As measured, bulk NaNbO3 (Pbcm) has a band gap of 3.78 eV (295 K, spectroscopic ellipsometry). GGA-PBEsol predicts that the rhombohedral NaNbO<sub>3</sub> (11-20) surface (space group R3c) (8.2 Å thick film) has a theoretical E<sub>g</sub> of 2.8 eV. Experimentally, bulk Cu2O (Pn-3m) has a band gap of 2.1 eV (direct). AM05 predicts that the (111) surface of Cu2O (space group Pn-3m) (9.8 Å film) has a theoretical E<sub>g</sub> of 0.6 eV. GGA-PBE gives the GeHfO<sub>4</sub> (010) surface (space group P2<sub>1</sub>/m) (3.9 Å thick film) a theoretical E<sub>g</sub> of 4.7 eV. Measurements on bulk ZnPS3 (C2/m) find a band gap of 3.5 eV. LDA predicts that a 2D sheet of ZnPS<sub>3</sub> (space group C2/m) (1 ML) has a theoretical E<sub>g</sub> of 2.1 eV. GGA-PBE predicts that KMg<sub>2</sub>Zn<sub>2</sub>AsO<sub>3</sub> (space group Amm2) has a theoretical E<sub>g</sub> of 0.5 eV. GGA-PBEsol predicts that the Na<sub>4</sub>H<sub>3</sub>F (110) surface (space group P4/mmm) (11.8 Å thick film) has a theoretical E<sub>g</sub> of 3.4 eV. In the lab, bulk MgSiO3 (enstatite, Pbca) shows a band gap of 8.8 eV (300 K, normal-incidence specular reflectance). HSEsol predicts that the MgSiO<sub>3</sub> ilmenite (11-20) surface (7.1 Å thick film) has a theoretical E<sub>g</sub> of 5.3 eV. GGA-PBEsol gives the (010) surface of Nb2AsP (space group Pc) (19.1 Å film) a theoretical E<sub>g</sub> of 0.0 eV.